Calculated properties

SCAN run on HfW4Si3C8 in No. 156, under biaxial strain of +3% in the (0001) plane finished: calculated E_gap = 0.00 eV
PBEsol run on Fe3CoPt2 in No. 10, under biaxial strain of -3.6% in the (010) plane finished: calculated E_gap = 0.00 eV
HSE06+D3 run on C3BrN in No. 11 finished: calculated E_gap = 4.90 eV
MS1 run on Ce2GeCl2 in P-3m1, at 8 GPa finished: calculated E_gap = 0.00 eV
r2SCANh run on Sr3SiO in No. 74 finished: calculated E_gap = 0.75 eV [lab value: Sr3SiO (Pnma): band gap 0.84 eV (powder, diffuse reflectance)]
LDA run on Zr6FeCd5 in No. 71, 4 GPa finished: calculated E_gap = 0.00 eV
HSE03 run on WNb2Pt in No. 38 finished: calculated E_gap = 0.00 eV
HISS run on ordered La4PtSeTe0.5S1.5 in No. 12, under biaxial strain of -1.5% in the (100) plane finished: calculated E_gap = 0.00 eV
AK13 run on Mg2Ta2O7 in No. 12 finished: calculated E_gap = 4.54 eV
HSE06 run on PbAu2GeO4 in I222 finished: calculated E_gap = 2.11 eV
HISS run on CoNi3 in I4/mmm finished: calculated E_gap = 0.00 eV
HSE06 run on CuNCO in No. 8, +2.4% uniaxial deformation along [010] finished: calculated E_gap = 4.03 eV